Calculated properties

formula & space group & system & functional & cell volume per atom [Å3/atom] & experiment \\
\hline
In2PSb & R-3m & - & LDA & 23.4 & - \\
monoclinic Ba$_2$LaNbO$_6$ & C2/m & (010) in-plane biaxial strain of +0.75% & r2SCAN & 16.3 & unstrained Ba2LaNbO6 (C2/m): volume 16.10 Å³/atom (diffraction) \\
trigonal Ag$_2$AuSn & P3m1 & (0001) in-plane biaxial strain of +1% & RPBE & 21.1 & - \\
Li2TaSbO6 & P4/m & - & PET-OMAD-S (machine-learned potential) & 11.3 & - \\
trigonal HfVTiN$_3$ & P3m1 & - & MACE-MPA-0 (machine-learned potential) & 10.0 & - \\
VMoCl6 & P-31m & - & rVV10 & 23.6 & - \\
orthorhombic CoNiSi$_2$ & Pmn2$_1$ & (100) in-plane biaxial strain of +2% & GFN1-xTB (tight binding) & 13.0 & - \\
orthorhombic Mo$_6$BC$_3$ & Amm2 & - & PBEsol & 10.9 & - \\
trigonal ordered Hg$_{0.5}$Zn$_{0.5}$S & P3m1 & - & PBE+D3(BJ) & 22.5 & - \\
tetragonal Nb$_5$Ge$_3$ & - & - & CHGNet 0.3.0 (machine-learned potential) & 17.1 & - \\
orthorhombic ordered W$_{0.25}$Mo$_{0.75}$S$_2$ & Pmm2 & pressure: 3 GPa & GFN1-xTB (tight binding) & 16.7 & - \\
B4 MgO & - & - & r2SCAN & 11.7 & MgO (Fm-3m): volume 9.33 Å³/atom (diffraction) \\